DFT results

SrMn2As2 (space group P-3m1) by BEEF-vdW -> Mn spin moment 3.83 Bohr magnetons [experiment: ordered moment = 3.6 μB (trigonal CaAl2Si2-type, for Mn, neutron diffraction)]